OFR2 run on Ni3Si (space group Pm-3m) finished: volume = 10.4 Å³ per atom
r²SCAN run on Ag₃FrS₂ (space group P3̄m1, #164) finished: volume = 32.5 Å³ per atom
PET-OMAD-S (machine-learned potential) run on ZnCdMgSe₃ (space group Cm, #8) finished: volume = 25.5 Å³ per atom
SCAN+rVV10 run on Cd₂MgSTe₂ (space group Cm, #8) finished: volume = 30.4 Å³ per atom
PET-OMat-S (machine-learned potential) run on SrZrAg2 (space group P4/mmm) finished: volume = 24.7 Å³ per atom
rVV10 run on MgPSe3 (space group R-3) finished: volume = 24.4 Å³ per atom [experiment: volume = 23.91 Å³/atom (diffraction)]
PET-OMat-S (machine-learned potential) run on Ni₂Pt₇ (space group P3̄1m, #162), at p = 2.5 GPa finished: volume = 14.6 Å³ per atom
rVV10 run on SnKFI₂ (space group P2₁/m, #11) finished: volume = 32.1 Å³ per atom